With r2SCAN+U, we obtain for BiMn2O6 in P-31m a largest sphere-integrated spin magnetic moment of 2.56 μ_B.

Calculations on triclinic V9Se8 in P1, no. 1 with r²SCAN yield a largest sphere-integrated spin magnetic moment of 1.94 μ_B.

Calculations on NaO3 in Imm2 with r²SCAN yield a largest sphere-integrated spin magnetic moment of 0.30 μ_B.

Calculations on orthorhombic TiGaSr2S5 in Cmc21, no. 36 with r²SCAN yield a largest sphere-integrated spin magnetic moment of 0.79 μ_B, a splitting between spin-up and spin-down bands averaged over the top 1 eV of filled states of 0.001 eV, an avg. spin splitting (CBM to CBM + 1 eV) of 0.006 eV and an energy difference E_non-AM − EAM between the most stable non-altermagnetic and altermagnetic orders of 0.0 meV per magnetic atom.

Calculations on Cs3CrS4 in Cm with r2SCAN+rVV10 yield a largest sphere-integrated spin magnetic moment of 1.03 μ_B.

With r²SCAN, we obtain for orthorhombic MnCr2C in Cmcm, no. 63 a largest sphere-integrated spin magnetic moment of 2.95 μ_B.

Calculations on Ti2Pd3Al in Cmmm with r²SCAN yield a largest sphere-integrated spin magnetic moment of 0.86 μ_B.

With r2SCAN+U, we obtain for monoclinic Cr2SrF6 in C2/m, no. 12 a largest sphere-integrated spin magnetic moment of 3.09 μ_B.

With r²SCAN, we obtain for monoclinic Zr2CrIn2S6 in C2/m, no. 12 a largest sphere-integrated spin magnetic moment of 3.27 μ_B.

Calculations on orthorhombic Mn2NiLi2O6 in Cmce, no. 64 with r2SCAN+U yield a largest sphere-integrated spin magnetic moment of 2.62 μ_B, a splitting between spin-up and spin-down bands averaged over the top 1 eV of filled states of 0.004 eV, an avg. spin splitting (CBM to CBM + 1 eV) of 0.003 eV and an energy difference E_non-AM − EAM between the most stable non-altermagnetic and altermagnetic orders of 0.0 meV per magnetic atom.

Calculations on monoclinic CeAg3Cs2F12 in C2, no. 5 with r²SCAN yield a largest sphere-integrated spin magnetic moment of 0.49 μ_B.

Calculations on PdAsO4 in C2/c with r²SCAN yield a largest sphere-integrated spin magnetic moment of 0.45 μ_B and an energy difference E_non-AM − EAM between the most stable non-altermagnetic and altermagnetic orders of -2.5 meV per magnetic atom.

Calculations on Gd6PoO12 in R-3 with r²SCAN yield a largest sphere-integrated spin magnetic moment of 6.84 μ_B.

Calculations on rhombohedral Sc4P2Se in R-3m, no. 166 with r²SCAN yield a largest sphere-integrated spin magnetic moment of 0.15 μ_B.

With r²SCAN, we obtain for Ti2Mn3Ru in P63/mmc a largest sphere-integrated spin magnetic moment of 2.62 μ_B and an energy difference E_non-AM − EAM between the most stable non-altermagnetic and altermagnetic orders of -46 meV per magnetic atom.

With r2SCAN+U, we obtain for orthorhombic Mn2Sr2O5 in Cmmm, no. 65 a largest sphere-integrated spin magnetic moment of 3.13 μ_B. When Mn2Sr2O5 (Pbam) is measured, the ordered moment is 3.44 μB (for Mn, 20 K, neutron powder diffraction).